Calculated properties

When a sheet of BiSbTe3 [C2/m] (2 layers) is calculated with hybrid DFT (HSE06), the theoretical direct gap Eg,dir is 0.731 eV.
We ran DFT (PBEsol) on the (11-20) surface of GaAlSb2 [R3m] (6.5 Å film) and found that its average nearest-neighbour interatomic distance is 2.655 angstrom, its slab thickness between the outermost nuclei is 4.905 angstrom and its minimum distance between any two atoms is 2.640 angstrom.
When the (100) surface of InGa4As5 [I-4] (9.1 Å film) is calculated with hybrid DFT (HSE06), the conduction band minimum below the vacuum level is 3.93 eV.
We ran MACE-MPA-0 (machine-learned potential) on Lu4Al3GaO12 [R3] and found that its ΔHf is -3.24 eV atom⁻¹.
We ran HSE06@PBE on O-site N (N(O)) (4-fold site) in SnSiO4 [Cmmm] (under +3% of biaxial strain in the (010) plane ({110} on the underlying tetragonal axes), 6.25% N) and found that its theoretical maximum bandgap in the neighbourhood of the Fermi energy is 2.913 eV, its theoretical energy gap between occupied and unoccupied states is 2.913 eV, its cell spin magnetic moment is 1 Bohr magnetons and its maximum local spin moment is 0.311 Bohr magnetons.
We ran revPBE+D3(BJ) on the (110) surface of Ag [Fm-3m] (8.5 Å film) and found that its electron work function is 4.06 eV. Experiment gives it a work function of 4.14 eV (single crystal, (110) face, photoelectric threshold in UHV).
When a neutral Mo-site vacancy (V(Mo)) (next to 2 S, 2 Se and 2 Te) in a sheet of Mo3SSe3Te2 (27-atom cell) is calculated with HSE06@PBE, the theoretical maximum bandgap in the neighbourhood of the Fermi energy is 0.740 eV.
We ran DFT (PBE) on LaLuO3 [P21/m] and found that its minimum distance between any two atoms is 2.180 angstrom.
When a neutral Al vacancy (site 3 of 5) in GaAl5P6 [Cm] (36-atom cell) is calculated with DFT (PBEsol) (remark: doubtful: the moment doesn't fit the electron count, so bands are partly filled on this k-mesh), the theoretical maximum bandgap in the neighbourhood of the Fermi energy is 1.157 eV and the theoretical energy gap between occupied and unoccupied states is 0.000 eV.
We ran DFT (PBEsol) on a neutral N interstitial in HfZr2N3 [P-3m1] (24-atom cell) and found that its largest atomic shift in the host crystal is 0.303 angstrom.
When the (110) surface of WMoSi4 [P4/mmm] (6.8 Å film) is calculated with optB88-vdW, the near-Fermi-level density of states (DOS, window half-width ≈ 0.2 eV) is 0.616 states/eV per atom.
When the NiFe(100) surface [C2/m] (8.2 Å film) is calculated with DFT (PBE), the magnetization M is 1.69 μB/atom.
When NbVN2 [P-6m2] is calculated with PET-MAD-S 1.6 (machine-learned potential), the average volume per atom is 9.7 A^3/atom.
We ran DFT (PBEsol) on MnP-type PtGe and found that its near-Fermi-level density of states (DOS, window half-width ≈ 0.2 eV) is 0.250 states/eV per atom.
We ran DFT (r2SCAN) on the (100) surface of YCrO3 [Pnma] (8.4 Å film) (remark: not the ground state) and found that its conduction band minimum below the vacuum level is 3.45 eV.
We ran DFT (PBE) on Ni-site Li (Li(Ni)) (site 5 of 6) in Mn2FeCo3Ni6 [Pmm2] (8.33% Li) and found that its cell parameter a is 3.566 angstrom, its b is 3.527 angstrom, its lattice constant c is 10.74 angstrom, its average distance from the dopant site to its 12 nearest neighbors is 2.529 angstrom and its relative variation of the volume per atom is 0.207 %.